| compound | space group | case | measured | method | remark | result |
|---|---|---|---|---|---|---|
| Bi4Te3Se3 | - | sheet | - | DFT-PBE | - | electron affinity 4.78 eV |
| ScP2S4I | P4/mmm | - | - | r2SCAN+rVV10 | doubtful: it includes the strain energy of another functional's geometry | formation energy -0.57 eV per atom |
| AlGa2PAs2 | Imm2 | - | - | PET-OMat-S (machine-learned potential) | - | bulk modulus 67 GPa |
| Sc2GeSiO7 | Cm | -1.5% biaxial strain in the (001) plane | - | MACE-MPA-0+D3(BJ) (machine-learned potential) | - | volume 12.0 Å³ per atom |
| NiCu3 | R-3m | +1% biaxial strain in the (0001) plane, other dimensions held | - | DFT-PBE | doubtful | mean in-plane stress, positive in tension 3.713 GPa |
| KF | Fm-3m | - | static permittivity = 5.5 (NaCl type, infrared reflectivity oscillator fit) | DFT-PBE | - | static dielectric constant 6.4 |
| L12 ScIr3 | Pm-3m | - | - | revPBE | - | density of states within about 0.2 eV of the Fermi level 1.053 states/eV per atom; mean Fermi velocity 3.982 10⁵ m/s |
| CoNiF4 | Cmmm | - | - | MACE-MPA-0 (machine-learned potential) | - | volume 11.9 Å³ per atom |
| TiSn2Se6 | - | atomically thin sheet, +1.5% uniaxial strain along a shortest lattice vector | - | DFT-PBE | - | energy relative to the unstrained cell 0.262 meV/atom; uniaxial stress, positive in tension 0.061 N/m |
| CsKMoF6 | F-43m | +2.4% uniaxial strain along [111] | - | DFT (r2SCAN) | - | density of states within about 0.2 eV of the Fermi level 0.822 states/eV per atom; spin polarisation near the Fermi level 100 %; largest spin moment on one atom 1.729 μB |
| Ba2TiNbO6 | P4/mmm | - | - | DFT (r2SCAN) | - | density of states within about 0.2 eV of the Fermi level 0.203 states/eV per atom |
| HfAgGe | I4/mmm | - | - | DFT-PBEsol | - | formation energy -0.44 eV per atom |
| HgZn3S3Se | P3m1 | +3% uniaxial strain along [1-100] | - | DFT-PBEsol | - | hole mass (harmonic mean over directions) 0.311 m_e; energy relative to the unstrained cell 3.948 meV/atom; uniaxial stress, positive in tension 2.135 GPa |
| HfN (hafnium nitride) | P63mc | - | HfN (Fm-3m): volume = 11.53 Å³/atom (diffraction) | DFT-PBEsol | - | volume 14.5 Å³ per atom |
| Pb2RuSnO6 | I4/m | - | - | DFT-PBE | doubtful: it includes the strain energy of another functional's geometry | formation energy -1.03 eV per atom |
| Si2GeSn | P-4m2 | - | - | PET-OMat-S (machine-learned potential) | - | volume 24.9 Å³ per atom |
| WS2 (tungsten disulfide) | - | atomically thin sheet, +0.75% biaxial strain in its plane | - | Stillinger-Weber (force field) | without LO-TO splitting | highest zone-center phonon 487 cm⁻¹ |
| PbMgSSe | P3m1 | - | - | PET-MAD-S 1.6 (machine-learned potential) | without LO-TO splitting | highest zone-center phonon 326 cm⁻¹ |
| ZrSiC2 | R3m | +3.6% biaxial strain in the (0001) plane, other dimensions held | - | DFT (LDA) | - | calculated smallest direct gap 1.071 eV |
| TaWNi3Cu | R3m | - | - | DFT (LDA) | - | density of states within about 0.2 eV of the Fermi level 1.212 states/eV per atom |
| wurtzite mercury sulfide | - | -1.2% uniaxial strain along [11-20] | unstrained HgS (F-43m): volume = 25.05 Å³/atom (diffraction) | PET-MAD-S 1.6 (machine-learned potential) | - | volume 26.1 Å³ per atom |
| TaSi2C3 | P3m1 | - | - | DFT (LDA) | - | density of states within about 0.2 eV of the Fermi level 0.338 states/eV per atom |
| Ta3VS10 | P4mm | at 3 GPa | - | DFT-PBE | - | change in volume -5.946 % |
| In3GaSe2S2 | P3m1 | - | - | PBEsol+D3(BJ) | - | hole mass (harmonic mean over directions) 0.167 m_e |